Formula  Symmetry  Case  Method  Remark  Result  expt.
CsAgF5  C2/m, no. 12  with the lattice vectors of FrAgF5  HSE06  -  computed bandgap energy 0.00 eV  -
LaWN3  Pm, no. 6  -  LAK  -  computed bandgap energy 0.33 eV  LaWN3 (R3c): band gap 1.2 eV (powder)
K2NaLiZn2Te4  C222  -  r2SCAN  doubtful  harmonic mean of the directional hole effective masses 0.680 m_e  -
WMo2O8  P-3m1, no. 164  biaxially strained by +3% in the (0001) plane, cell otherwise fixed  BEEF-vdW  -  density of states N(E) averaged over approximately E_F ± 0.4 eV 0.314 states/eV per atom  -
FeCoGe4  Cmmm, no. 65  -  OFR2  -  magnetization M 0.17 Bohr magnetons per atom  -
NbRh4Al5  P4/mmm, no. 123  -  HSE06  -  elastic stiffness constant C33 290.3 GPa; elastic stiffness constant C44 128.2 GPa; ν (Hill average) 0.269; v_L (polycrystal) 6.703 km/s; transverse sound velocity v_t of the polycrystalline aggregate 3.769 km/s; Debye temperature derived from elastic moduli 521.0 K  -
HfTa3C4  Cmmm  -  PBEsol  -  Debye temperature derived from elastic moduli 584.9 K  -
Zn3V2O8  P-1, no. 2  -  AM05  doubtful: it includes the strain energy of another functional's geometry  heat of formation -1.88 eV/atom  -
YHf2  R-3m, no. 166  -  optB86b-vdW  -  heat of formation 0.12 eV/atom  -
Mg4TaNbN6  Cm, no. 8  biaxially strained by +1.6% in the (100) plane  PBEsol  without LO-TO splitting  highest optical phonon frequency at Γ 832 cm⁻¹  -
HfZr2SiO8  I-42m, no. 121  at 5 GPa  r2SCAN  -  volumetric strain -2.038 %  -
HgBe3S2Se2  Pmm2, no. 25  biaxially strained by +1.6% in the (001) plane  SCAN+rVV10  -  mean atomic volume 18.4 Å^3/atom  -
CaPtPb2O6  Cmmm, no. 65  -  LDA  -  mean atomic volume 14.0 Å^3/atom  -
InBSb2  P-4m2  -1% uniaxial strain along [100]  PET-OMat-S (machine-learned potential)  -  mean atomic volume 26.3 Å^3/atom  -
Ag5BrI4  I4/mmm  -  r2SCAN  -  unit-cell edge length a 4.301 Å; length of lattice vector c 30.17 Å; ρ 6.707 g/cm3; average nearest-neighbour interatomic distance 2.956 Å; distance from bromine to the closest atom in its first coordination shell 2.883 Å; longest Br–neighbour distance in the first coordination sphere 3.041 Å  -
WF5  C2/c, no. 15  biaxially strained by +1.2% in the (001) plane  r2SCAN  -  density of states N(E) averaged over approximately E_F ± 0.4 eV 0.546 states/eV per atom  -
Sc2RuPd  P4/mmm  -  rMS-RPBEl  -  mean atomic volume 17.3 Å^3/atom  -
PtPd5  P-6m2, no. 187  -  r2SCAN-L  -  mean atomic volume 15.4 Å^3/atom  -
cubic Laves phase TiCo2  -  biaxially strained by +1% in the (110) plane  HSE06  without LO-TO splitting  highest optical phonon frequency at Γ 382 cm⁻¹  -
Ti3Te  Pm-3n, no. 223  -  LDA  -  heat of formation -0.44 eV/atom  -
HfW2C2  R-3m, no. 166  -  PBEsol  -  computed bandgap energy 0.00 eV  -
Zn2PCl2  C2/m, no. 12  -  r2SCAN  -  ρ 3.711 g/cm3; average nearest-neighbour interatomic distance 2.287 Å; unit-cell edge length a 9.081 Å; unit cell dimension b 7.373 Å; length of lattice vector c 6.844 Å; lattice angle β of the conventional cell 114.7 degrees  -
NaSrAs  F-43m, no. 216  -  PBEsol  doubtful  ε(0) 10.3  -
In2GaAlSe4  C2  +3% biaxial strain in the (001) plane  HSE06  -  computed bandgap energy 1.97 eV  -